crystal & symmetry & lab value & functional & average volume per atom [Å³ per atom] \\
\hline
HgTe & #216 & volume 34.01 Å³/atom (diffraction) & PET-OMat-S+D3(BJ) (machine-learned potential) & 35.2 \\